Computed values

| crystal | space group | system | method | remark | result | lab value |
|---|---|---|---|---|---|---|
| In2GaAlAs4 | Cm | +3% shear strain between [100] and [010] | PBE | doubtful: the gap is so narrow that the bands may be crossed or inverted | computed min. direct gap 0.051 eV | - |
| GdAuIn | #189 | - | PBE | - | cell volume per atom 23.8 A^3/atom | volume = 22.73 Å³/atom (diffraction) |
| Li2NiCl4 | #65 | - | PET-OMat-S (machine-learned potential) | - | cell volume per atom 19.0 A^3/atom | - |
| NbMo | #221 | - | r2SCAN | without LO-TO splitting | highest phonon wavenumber at q = 0 (without LO–TO splitting) 255 1/cm | - |
| ordered CaTi0.5Zr0.5O3 | #123 | - | SevenNet-0 (machine-learned potential) | - | lowest zone-center optical phonon frequency (negative if imaginary) -259.8 1/cm | - |
| WReO6 | P4/mmm | started as Pmm2 | PBEsol | - | mass density 7.122 g/cm3; average nearest-neighbor distance 1.886 Å; cell length a 3.787 Å; c-axis lattice parameter 7.577 Å; minimum pair distance r_min around W sites 1.893 Å | - |
| β-tin Ge | - | - | WC | - | density of states within about 0.2 eV of the Fermi energy 0.390 states/eV per atom; average vF 13.55 10⁵ m/s | - |
| Ni5Au2 | #12 | -1% biaxial strain in the (001) plane | MACE-MPA-0 (machine-learned potential) | - | E_strained − E_unstrained 1.819 meV per atom; direction-averaged in-plane stress σip (positive for tension) -2.286 GPa | - |
| CuAu-I ordered In0.5Ga0.5As | #115 | - | PET-OMAD-S (machine-learned potential) | - | K0 58 GPa | - |
| Fe3Ni4Hg | #47 | - | PET-OMat-S (machine-learned potential) | - | K0 117 GPa | - |
| Si3CGe2 | #156 | -4.5% biaxial strain in the (0001) plane | SevenNet-0 (machine-learned potential) | doubtful: it relaxed to a cell whose proportions differ from the given one's by over 8% | cell volume per atom 16.3 A^3/atom | - |
| ordered PdNi3Ge3.5Si0.5 | #6 | - | PBEsol | - | density of states within about 0.4 eV of the Fermi energy 0.302 states/eV per atom | - |